Calculated properties

rhombohedral SrBiFeNbO$_{6}$ (R3), biaxial ε$_{∥}$ = -1.5%, (0001) plane / GGA-PBEsol / net spin moment 0.4 μB per atom
hexagonal CeZnIn (P6$_{3}$/mmc) / r²SCAN (remark: doubtful: it relaxed to a cell whose proportions differ from the given one's by over 8%) / net spin moment 0.4 μB per atom
tetragonal V$_{2}$Mn$_{4}$GeSi (P4/mmm), ordered, space group P4/mmm, 100% unlike pairs / r2SCAN+rVV10 (remark: doubtful) / net spin moment 0.2 μB per atom
tetragonal Mg$_{2}$HfZrCo$_{2}$Ga$_{2}$ (P$\bar{4}$m2), in the unit cell of Mg$_{2}$HfZrRh$_{2}$Ga$_{2}$ / optB88-vdW / net spin moment 0.2 μB per atom
V4O9 (Pnma) / TM / net spin moment 0.2 μB per atom
TlFeCl6 (R-3), spins up-up-down / r²SCAN / net spin moment 0.2 μB per atom
tetragonal RbMnCl$_{3}$ (P4/mbm), magnetic configuration: parallel / LDA+U / net spin moment 1.0 μB per atom
rhombohedral MoCo$_{5}$Al$_{2}$ (R$\bar{3}$m) / r2SCAN+rVV10 (remark: doubtful) / net spin moment 1.0 μB per atom
tetragonal MnFeNi$_{4}$Ga$_{2}$ (P4/mmm), +3% strain applied along the [001] axis / PBEsol+SOC / net spin moment 0.9 μB per atom
hexagonal MoReS$_{4}$ (P$\bar{6}$m2), at 1 gigapascals / r2SCAN+rVV10 / net spin moment 0.1 μB per atom
cubic NpSe (Fm$\bar{3}$m) / LDA (VWN) / net spin moment 2.0 μB per atom
CoPd3 (P63/mmc) / vdW-DF2 / net spin moment 0.8 μB per atom [measured: CoPd3 (alloy, Fm-3m): saturation moment per atom 0.85 μB (magnetic induction)]
orthorhombic Fe$_{2}$Pd$_{3}$Pt$_{2}$Ni (Amm2), uniaxially strained by -4.5% along [010], zero transverse strain / GGA-PBEsol / net spin moment 0.9 μB per atom
Fe3Pd3Mn2 (Pmmm) / r²SCAN (remark: not the ground state) / net spin moment 2.3 μB per atom
tetragonal Ag$_{2}$FeCuP$_{2}$O$_{8}$ (P$\bar{4}$), -1.5% strain applied along the [001] axis / r2SCAN+rVV10 / net spin moment 0.4 μB per atom
tetragonal MnCoZn$_{2}$ (P4/mmm) / PBEsol+SOC / net spin moment 1.1 μB per atom
orthorhombic CoPd$_{5}$ (Cmmm), spin spiral, turn angle 120° / GGA-PBEsol / net spin moment 0.0 μB per atom
rhombohedral CaReF$_{6}$ (R$\bar{3}$), uniaxially strained by -2.4% along [0001], zero transverse strain / HSE / net spin moment 0.4 μB per atom
La4CoNi3O10 (P-1) / r²SCAN / net spin moment 0.3 μB per atom
CuAl2-type FeSn$_{2}$, biaxial ε$_{∥}$ = -2.4%, (001) plane / GGA-PBEsol / net spin moment 0.4 μB per atom
orthorhombic Fe$_{3}$Cd$_{2}$B$_{2}$ (Cmmm) / GGA-PBEsol / net spin moment 0.6 μB per atom
tetragonal UPSe (P4/nmm) / TASK / net spin moment 0.8 μB per atom [measured: UPSe (I4/mmm): saturation moment per atom 0.3433 μB (5 K, spontaneous moment from easy-axis magnetisation)]
tetragonal Gd$_{2}$PtAl$_{4}$Si$_{2}$ (I4/mmm) / GGA-PBEsol / net spin moment 1.6 μB per atom
tetragonal FrMnP (P4/nmm) / GGA-PBEsol / net spin moment 0.0 μB per atom